Simulation summary

DFT (r2SCAN) predicts that LuRh3C (space group No. 221) has a density of 11.78 g/cm³, a cohesive energy of 6.24 eV/atom and a states at Fermi level of 0.08 per eV per atom.

DFT (r2SCAN) predicts that Zr2RuCu (space group No. 225) has a magnetic moment of 0.00 μB/atom.

r²SCAN+rVV10 gives α-cuprous aluminum tetrachloride an electron effective mass of 0.41 m_e.

hybrid DFT (HSE06) predicts that BaSrSeS (space group No. 160) has a formation energy of -2.28 eV/atom.

r²SCAN, harmonic gives Sr3WO4F4 (space group No. 215) a lowest optical phonon at Γ (negative if imaginary) by r2SCAN of 74 cm⁻¹, a highest phonon at Γ without the LO shift by r2SCAN of 903 cm⁻¹, a lowest phonon among the waves that double the cell (negative if imaginary) by r2SCAN of 49 cm⁻¹, a most imaginary phonon (negative, or 0 if there is none) by r2SCAN of 0 cm⁻¹, a top of the phonon spectrum by r2SCAN of 905 cm⁻¹ and a mean phonon frequency by r2SCAN of 285 cm⁻¹.

Boltzmann equation in r²SCAN predicts that rubidium hexafluorohafnate (space group No. 164) (temperature: 300) has a mean width of the phonons, as a share of their frequency, at 300 K by the Boltzmann equation in r2SCAN of 12.5 %.

r²SCAN, of the electrons alone predicts that Cu2GaAlSe2S2 (space group No. 5) has a refractive index of 2.707 and a birefringence of 0.005.

DFT (r2SCAN) predicts that SrCdSbH (space group No. 129) has a formation energy of -0.66 eV/atom.

DFT-PBEsol predicts that CaPd2Ga2 (space group No. 139) (wavelength: 633, thickness: 10) has a yellowness b* of 17, a chroma C* of 17, a share of sunlight that a flat surface absorbs of 25 %, a transmittance of daylight through a film 10 nm thick of 45 %, a width of the hyperbolic range of photon energy of 0.00 eV and a contrast of the reflectance between polarisations at 633 nm of 7 points.

r²SCAN+rVV10 predicts that KTlWO4 (space group No. 19) has a magnetic moment of 0.00 μB/atom.

DFT (r2SCAN) predicts that Zn2ScSbO6 (space group No. 146) has an electronic permittivity of 4.23, a lowest optical vibration at Γ of 102 cm⁻¹, a highest vibration at Γ, with the longitudinal shift of 732 cm⁻¹ and a mean frequency of the polar vibrations of 180 cm⁻¹.

DFT (r2SCAN) predicts that FeNi3N (space group Pm-3m) has a density of 7.87 g/cm³, an energy above competing phases of 174 meV/atom, a cohesive energy of 4.62 eV/atom and a states at Fermi level of 0.97 per eV per atom.

r²SCAN+rVV10 predicts that monoclinic niobium ditelluride (space group No. 12) has a volume of 26.6 Å³/atom. Measurements on it find a volume of 26.20 Å³/atom (diffraction).

DFT (r2SCAN) gives KScTe2 (space group No. 166) (remark: without LO-TO splitting) a highest zone-center phonon of 239 cm-1.

DFT-PBEsol predicts that ZrGeSb (space group No. 62) has a volume of 20.7 Å³/atom.

r²SCAN+D4 predicts that tungsten dioxydiiodide (space group No. 44) has a theoretical band gap of 0.32 eV.